First-principles data

BeHfN2 (space group P3m1) / PBEsol / rigidity modulus: 74 GPa / Young's modulus of elasticity: 199 GPa
Ta3Ir12As2 (space group C222) / r2SCAN / rigidity modulus: 160 GPa / Young's modulus of elasticity: 407 GPa
La3SmNi4 (space group P3m1) / r2SCAN / rigidity modulus: 10 GPa / Young's modulus of elasticity: 27 GPa
nickel sulphate (space group Cmcm) / r²SCAN+U / rigidity modulus: 59 GPa / Young's modulus of elasticity: 146 GPa
Ag2CuAl2V3O12 (space group C2/c) / r²SCAN+rVV10 / rigidity modulus: 39 GPa / Young's modulus of elasticity: 105 GPa
La3ReO6Cl3 (space group P63/m) / r²SCAN+rVV10 / rigidity modulus: 56 GPa / Young's modulus of elasticity: 143 GPa
SrCoSi (space group P4/nmm) / r2SCAN / rigidity modulus: 31 GPa / Young's modulus of elasticity: 74 GPa
RbMg6(BF4)F12 (space group C2/m) / r2SCAN / rigidity modulus: 21 GPa / Young's modulus of elasticity: 55 GPa
Rb2Cr4O13 (space group P21/c) / r2SCAN / rigidity modulus: 7 GPa / Young's modulus of elasticity: 19 GPa
Cu3Sc2GaO6 (space group P63/mcm) / r2SCAN / rigidity modulus: 52 GPa / Young's modulus of elasticity: 140 GPa
TlYS2 (space group R-3m) / r²SCAN+rVV10 / rigidity modulus: 30 GPa / Young's modulus of elasticity: 76 GPa
lanthanum orthotellurate (space group P321) / r2SCAN / rigidity modulus: 30 GPa / Young's modulus of elasticity: 81 GPa
TbLu3Fe4Si8 (space group Pm) / r2SCAN / rigidity modulus: 76 GPa / Young's modulus of elasticity: 192 GPa
PtGeS (space group P213) / r²SCAN+rVV10 / rigidity modulus: 89 GPa / Young's modulus of elasticity: 224 GPa
uzonite (tetraarsenic pentasulfide) / r²SCAN+rVV10 / rigidity modulus: 9 GPa / Young's modulus of elasticity: 21 GPa
bismuth(III) telluride (space group P-3m1) / r²SCAN+rVV10 / rigidity modulus: 15 GPa / Young's modulus of elasticity: 37 GPa [measured: Bi2Te3 (R-3m): shear modulus = 18 GPa (polycrystal, 300 K, resonant ultrasound), Young's modulus = 32.4 GPa (single crystal, bulk, nanoindentation)]
MgScReN4 (space group Pnma) / r2SCAN / rigidity modulus: 69 GPa / Young's modulus of elasticity: 178 GPa
Fe2C7O7S2 (space group Pnma) / r²SCAN+rVV10 / rigidity modulus: 7 GPa / Young's modulus of elasticity: 16 GPa
TiTaAuN (space group P-3m1) / r2SCAN / rigidity modulus: 66 GPa / Young's modulus of elasticity: 179 GPa
Ru2AlSi2 (space group P4/mmm) / r2SCAN / rigidity modulus: 118 GPa / Young's modulus of elasticity: 297 GPa
Pd2TlP2 (space group I4/mmm) / r2SCAN / rigidity modulus: 18 GPa / Young's modulus of elasticity: 48 GPa
Cu3P4S3I3 (space group Pnma) / r²SCAN+rVV10 / rigidity modulus: 12 GPa / Young's modulus of elasticity: 30 GPa
CaIr2Ge2 (space group I4/mmm) / r2SCAN / rigidity modulus: 75 GPa / Young's modulus of elasticity: 189 GPa
NbZnAlGe (space group I-4m2) / PBEsol / rigidity modulus: 86 GPa / Young's modulus of elasticity: 214 GPa
W4AlC3 (space group P63/mmc) / r2SCAN / rigidity modulus: 190 GPa / Young's modulus of elasticity: 472 GPa
Sr2HgBi (space group P4/mmm) / r²SCAN+rVV10 / rigidity modulus: 24 GPa / Young's modulus of elasticity: 59 GPa
Ti3Nb2Au3C4 (space group P63/mmc) / PBEsol / rigidity modulus: 96 GPa / Young's modulus of elasticity: 251 GPa
Y4ThN5 (space group R-3m) / r2SCAN / rigidity modulus: 113 GPa / Young's modulus of elasticity: 277 GPa
Sr2Bi2O4Se (space group I4/mmm) / r²SCAN+rVV10 / rigidity modulus: 25 GPa / Young's modulus of elasticity: 63 GPa
Nd2ThPt2 (space group R-3) / r2SCAN / rigidity modulus: 14 GPa / Young's modulus of elasticity: 40 GPa
MnIn17Ga18As35Te (space group Pm) / r²SCAN+rVV10 / rigidity modulus: 35 GPa / Young's modulus of elasticity: 89 GPa
TlSc3S5 (space group P21/m) / r²SCAN+rVV10 / rigidity modulus: 28 GPa / Young's modulus of elasticity: 69 GPa